| Formula | Space group | System | Method | Remark | Result | experimental value |
|---|---|---|---|---|---|---|
| AuAg9In2 | Cmmm | - | PET-MAD-S 1.6 (machine-learned potential) | - | bulk modulus 81 GPa | - |
| Ti2TaN3 | Immm | - | LDA | - | density of states within about 0.2 eV of the Fermi level 0.410 states/eV per atom | - |
| Zr3Fe2Sb3P | P6_3/mcm | - | PBE | - | lattice constant a 8.399 Å; lattice constant c 5.688 Å | - |
| InGa2Al2Sb5 | R3m | - | PET-OMat-S (machine-learned potential) | - | lowest optical phonon at the zone centre (negative if imaginary) 28.02 cm⁻¹ | - |
| sodium lutetium sulfide | R-3m | - | PBEsol+D3 | - | volume 20.6 Å³/atom | volume 21.69 Å³/atom (300 K, diffraction) |
| Mo4SSe7 | Pm | - | rev-vdW-DF2 | - | hole mass (harmonic mean over directions) 0.978 m_e | - |
| orthorhombic calcium chloride | Pnnm | - | PBEsol | without LO-TO splitting | highest zone-center phonon frequency 246 cm-1 | - |
| wurtzite boron nitride | - | - | PBE | - | theoretical smallest direct gap 8.224 eV | BN (hexagonal (layered), P63/mmc): smallest direct gap 6.42 eV (film, 300 K, photocurrent excitation spectroscopy) |
| W3S5Te | - | sheet | HSE06 | doubtful | electron affinity 3.08 eV | - |
| Li2TaNbO6 | R-3 | - | GW (G₀W₀@PBE) | - | theoretical smallest direct gap 4.182 eV | - |
| CoNi3Si2 | P2_1/m | +1.2% (001) biaxial strain | LDA | - | density of states within about 0.4 eV of the Fermi level 0.502 states/eV per atom; energy relative to the unstrained cell 3.367 meV/atom; mean in-plane stress, positive in tension 4.202 GPa | - |
| α-NaOH | Cmcm | - | LDA | - | lowest optical phonon at the zone centre (negative if imaginary) -509.8 cm⁻¹ | - |
| TbGdOs2Sn4 | Immm | - | PBE+U | - | lattice constant a 4.517 Å; lattice constant b 9.799 Å; lattice constant c 17.12 Å | - |
| fcc cobalt | - | spin polarization neglected | r2SCAN | - | theoretical band gap 0.00 eV | Co (A1, Fm-3m): band gap 0 eV (metallic, no gap) |
| Ga4P2AsSb | Pmm2 | - | GFN1-xTB (tight binding) | - | bulk modulus 63 GPa | - |
| InGa3As4 | P3m1 | - | SCAN | doubtful: it includes the strain energy of another functional's geometry | formation energy -0.34 eV/atom | - |
| TiMoN2 | P-3m1 | on the lattice of ZrMoN2 | PBEsol | doubtful | density of states within about 0.2 eV of the Fermi level 0.315 states/eV per atom | - |
| β-magnesium chloride | P-3m1 | +0.5% (0001) biaxial strain | LDA | - | hole mass (harmonic mean over directions) 1.022 m_e; energy relative to the unstrained cell 0.171 meV/atom; mean in-plane stress, positive in tension 0.451 GPa | - |
| SiSn | P6_3/mmc | - | PBE | - | density of states within about 0.2 eV of the Fermi level 0.550 states/eV per atom; mean Fermi velocity 9.780 10⁵ m/s; energy relative to the Cm structure 249.6 meV/atom | - |
| CdSn2O5 | Cmcm | - | revTPSS | doubtful: it includes the strain energy of another functional's geometry | formation energy -1.55 eV/atom | - |
| SnSiO4 | C2 | biaxially strained by +3% in the (100) plane, cell otherwise fixed | PBE | - | energy relative to the unstrained cell 4.916 meV/atom; mean in-plane stress, positive in tension 1.638 GPa | - |
| GaAl2N3 | P3m1 | +2% strain applied along the [0001] axis | r2SCAN+D3(BJ) | - | mean electron effective mass 0.26 m_e | - |
| Ti2RuAl | P4/mmm | - | PET-OMat-S (machine-learned potential) | - | elastic constant C44 73.07 GPa; Poisson's ratio (Hill average) 0.357 | - |
| GeTe | F-43m | - | PBEsol | - | energy relative to the R3m structure 342.0 meV/atom | - |
| SnCdSeTe | Pmm2 | - | r2SCAN | doubtful: it includes the strain energy of another functional's geometry | formation energy -0.40 eV/atom | - |
| TlInSSe | P4/mmm | pressurized to 2 GPa | revTPSS | - | theoretical band gap 0.00 eV | - |
| wurtzite InSb | P63mc | - | PBE | - | lattice constant a 4.680 Å; lattice constant c 7.700 Å; density 5.379 g/cm³; mean distance to the nearest neighbour 2.871 Å | InSb (P63mc): a = 4.571, c = 7.522 Å (nanostructure, X-ray diffraction); InSb (cubic -43m, F-43m): density 5770 kg/m³ |
| RuPd | P4/mmm | - | PW91 | - | density of states within about 0.4 eV of the Fermi level 1.490 states/eV per atom | - |
| Ru2PdNiSi4 | Pm | - | PBE | - | formation energy -0.56 eV/atom | - |
| HgZnO2 | P3m1 | - | HSE06 | - | theoretical smallest direct gap 0.359 eV | - |
| LiBiO3 | R-3c | - | revPBE | - | bulk modulus 86 GPa | - |
| InGaN2 | Cm | +3% strain applied along the [100] axis | HSE06@PBE | - | theoretical band gap 1.13 eV | In0.5Ga0.5N (alloy, wurtzite, P63mc): band gap 1.75 eV (film, 295 K, optical absorption) |